Calculated properties

Formula & Space group & Functional & Mean atomic volume at room temperature from the PBEsol functional with lattice vibrations [Å³ per atom] & measured \\
\hline
Pd3Tl2Se2 & R-3m & PBEsol, at 300 K with vibrations & 20.65 & - \\
KNaTm2Pb4 & P4/mmm & PBEsol, at 300 K with vibrations & 29.11 & - \\
MgIn & P4/mmm & PBEsol, at 300 K with vibrations & 23.05 & volume 23.03 Å³/atom (diffraction) \\
Y2Th2SbAs3 & R-3m & PBEsol, at 300 K with vibrations & 26.40 & - \\
LiNi2Ga3 & P-3m1 & PBEsol, at 300 K with vibrations & 12.39 & - \\
Tb4Sb3 & I-43d & PBEsol, at 300 K with vibrations & 27.15 & volume 27.44 Å³/atom (diffraction) \\
La4Pb3 & I-43d & PBEsol, at 300 K with vibrations & 33.63 & volume 33.81 Å³/atom (diffraction) \\
La3TiBi5 & P63/mcm & PBEsol, at 300 K with vibrations & 29.05 & volume 29.26 Å³/atom (293 K, diffraction) \\
DyZnSn & P63/mmc & PBEsol, at 300 K with vibrations & 22.32 & - \\
Yb2TlPb2 & Cmmm & PBEsol, at 300 K with vibrations & 27.68 & - \\
Hf2SnC MAX phase & P63/mmc & PBEsol, at 300 K with vibrations & 17.09 & - \\
Y2PaC2H3 & R-3m & PBEsol, at 300 K with vibrations & 12.35 & - \\
Ti2Ta & P6/mmm & PBEsol, at 300 K with vibrations & 17.05 & - \\
rock salt LaSe & Fm-3m & PBEsol, at 300 K with vibrations & 27.52 & volume 27.65 Å³/atom (diffraction) \\
rock salt NbC & Fm-3m & PBEsol, at 300 K with vibrations & 11.11 & volume 11.16 Å³/atom (diffraction) \\
skutterudite NiP3 & - & PBEsol, at 300 K with vibrations & 14.61 & volume 14.92 Å³/atom (diffraction) \\